DFT results

DFT (PBEsol) gives Ba2CaWS6 (I4/m) (biaxial ε_∥ = +1%, (100) plane) a volume of 25 Å³/atom. DFT (PBE) gives Ta3NbC4 (Pmm2) (+1.5% [001] uniaxial strain) a lattice constant a of 3.041 Å, a lattice constant b of 5.746 Å, a lattice constant c of 5.373 Å, a density of 12.10 g/cm³, a mean distance to the nearest neighbour of 2.278 Å and a shortest distance from Nb to its first shell of neighbours of 2.283 Å. DFT-LDA gives Ge2SbGaTe5 (P3m1) (P3m1 atomic arrangement with 30% mixed pairs) a formation energy of -0.1 eV/atom. DFT (PBEsol) predicts that SnGe2SeTe2 (P3m1) (biaxial ε_∥ = +0.75%, (0001) plane) has a strain normal to the (0001) plane of -0.775 %. Stillinger-Weber (force field) gives Cd2ZnS3 (Imm2) (at 3 GPa) a volume of 22 Å³/atom. DFT (PBEsol) predicts that AuCu3 (P-6m2) has a density of states within about 0.2 eV of the Fermi level of 0.321 states/eV per atom and a mean Fermi velocity of 10.23 10⁵ m/s. MACE-MPA-0 (machine-learned potential) gives B20 cobalt monosilicide (P213) (uniaxial [001] strain of +2%, laterally clamped) an energy relative to the unstrained cell of 5.236 meV/atom and a uniaxial stress, positive in tension of 7.503 GPa. DFT-LDA gives titanium(IV) sulfide (P-3m1) (-2.4% [1-100] uniaxial strain) (remark: without LO-TO splitting) a highest zone-center phonon of 402 cm-1. DFT-LDA predicts that Pt3PdGe2Si2 (Pm) (+1.5% (010) biaxial strain, out-of-plane dimension fixed) has a theoretical band gap of 0.0 eV. DFT (PBEsol) gives CsTiICl2 (P4/mmm) (-1.5% [100] uniaxial strain) a density of states within about 0.2 eV of the Fermi level of 0.732 states/eV per atom, a spin polarisation near the Fermi level of 99.99 %, a largest spin moment on one atom of 1.555 μB, an energy relative to the unstrained cell of 0.478 meV/atom and a uniaxial stress, positive in tension of -0.419 GPa. DFT-LDA gives SrGa2 (P6/mmm) a lowest optical phonon at the zone centre (negative if imaginary) of 76.49 cm⁻¹. DFT (PBEsol) predicts that magnesium metastannate (R32) has a shear modulus (Hill average) of 79.75 GPa, a Young's modulus (Hill average) of 204.7 GPa, an elastic constant C11 of 273.4 GPa, an elastic constant C12 of 116.6 GPa and an elastic constant C13 of 94.48 GPa. rev-vdW-DF2 gives Mg3H4O5 (P-3m1) (-1% [1-100] uniaxial strain) a theoretical band gap of 3.9 eV. DFT (PBE) gives Cu4S3Se (P3m1) a formation energy of -0.2 eV/atom. DFT (PBEsol) gives Ba3Y2O5F2 (I4/mmm) (keeping the Ba3In2O5F2 lattice) a mean distance to the nearest neighbour of 2.335 Å and a mean distance from the Y site to its 5 nearest neighbours of 2.125 Å. PET-OMat-S (machine-learned potential) gives platinum diarsenide (C2/c) a formation energy of -0.3 eV/atom. As measured, PtAs2 (Pa-3) has a formation enthalpy of -0.607 eV per atom (give or take 0.051, at 298 K, from decomposition pressures by torsion effusion).